Simulation summary

PBEsol run on ordered Cd0.6Hg0.2Zn0.2S0.2Te0.8 (space group Cm) finished: volume = 30.8 Å³ per atom
r2SCAN run on Cu1 I2 Rb3 (space group Immm), (001) plane strained biaxially by +1% finished: volume = 49.4 Å³ per atom
LDA run on scheelite-type zirconium germanate, at 15 GPa finished: volume = 9.6 Å³ per atom [expt.: ZrGeO4 (I41/a) at ambient pressure: volume = 10.41 Å³/atom (diffraction)]
LDA run on PdSnS4 (space group C2/m) finished: volume = 19.1 Å³ per atom
rigid-ion Morse (force field) run on magnesium orthosilicate (Mg2SiO4) (space group P-3m1), (0001) plane strained biaxially by +3% finished: volume = 11.3 Å³ per atom [expt.: unstrained Mg2SiO4 (Pnma): volume = 10.37 Å³/atom (295 K, diffraction)]
PBEsol+D3 run on LaAgInGa2 (space group Imm2) finished: volume = 21.1 Å³ per atom
PET-OMat-S (machine-learned potential) run on CuNi2InSb (space group P3m1) finished: volume = 16.2 Å³ per atom
r2SCAN run on In1 Ir1 Zn1 Zr1 (space group F-43m), -1% [110] uniaxial strain finished: volume = 17.3 Å³ per atom